HfIrCo4 (F-43m); vdW-DF-cx; net spin moment: 1.0 μ_B/atom
Na₃Hg₂In₃Te₈ (P-4); HSE06; minimum optical phonon frequency ω_min at the Γ point (imaginary modes negative): 17.33 cm^-1
ZnS (P3m1), -1% biaxial strain in the (10-10) plane; PBEsol (remark: without LO-TO splitting); maximum zone-center phonon frequency (no LO-TO splitting): 344 cm^-1; vs measured: unstrained ZnS (F-43m): highest zone-centre phonon = 277 cm⁻¹ (Raman scattering at room temperature)
CaLa₂Cu (P4mm); WC; electronic DOS in a window of about ±0.2 eV centered on the Fermi energy: 1.177 states/eV per atom; ⟨vF⟩: 2.650 10⁵ m/s
Pd2AuIn4 (C2/m); PBEsol; formation energy from the elements: -0.4 eV/atom
ZnAlSbTe (R3m); LC-ωPBE; calculated direct gap Eg,dir: 6.380 eV
SnS₂ (tin disulfide) (R-3m), +3% uniaxial strain along [1-100]; r2SCAN+D3(BJ); minimum optical phonon frequency ω_min at the Γ point (imaginary modes negative): 22.87 cm^-1
TeO₂ (tellurium dioxide) (Aea2); MACE-MPA-0 (machine-learned potential) (remark: doubtful: it includes the strain energy of another functional's geometry); formation energy from the elements: -0.9 eV/atom; vs measured: TeO2 (P41212): formation enthalpy = -322.6 kJ/mol, or -1.115 eV/atom (298 K)
TaRu₃Ge₂ (P4/mmm), +1.6% uniaxial strain along [001]; HSEsol (remark: doubtful); energy difference ΔE with respect to the unstrained lattice: 2.703 meV/atom
wurtzite-kesterite copper zinc silicon sulfide; vdW-DF-cx; mean atomic volume: 18 Å3/atom; vs measured: Cu2ZnSiS4 (Pmn21): volume = 18.26 Å³/atom (296 K, diffraction)
MgMnPt₄Au₂N₂ (I4/mmm), on the lattice of MgMnNi4Au2N2; AM05; electronic DOS in a window of about ±0.2 eV centered on the Fermi energy: 0.433 states/eV per atom; degree of spin polarisation around EF: -22.93 %; highest spin magnetic moment among all atomic sites: 2.932 μB
GeSi₂C₃ (Cm), +2% biaxial strain in the (001) plane; PBEsol; lattice parameter a: 10.64 angstrom; unit-cell edge length b: 3.192 angstrom; lattice constant c: 4.547 angstrom; mass per unit volume: 3.934 g/cm3; mean NN distance: 1.782 angstrom; shortest center-to-vertex distance in the Si coordination polyhedron: 1.932 angstrom
Mo₆B₂Ge (P312); PET-MAD-S 1.6 (machine-learned potential); mean atomic volume: 15 Å3/atom
Ca₂AgSn (P4/mmm); rev-vdW-DF2; electronic DOS in a window of about ±0.2 eV centered on the Fermi energy: 0.438 states/eV per atom
Na₃ReO₄ (I-42m); r2SCAN+D3(BJ); mean atomic volume: 14 Å3/atom
Mg2Bi3As (C2), on the lattice of Mg2Sb3As; r2SCAN; calculated band-gap energy: 0.3 eV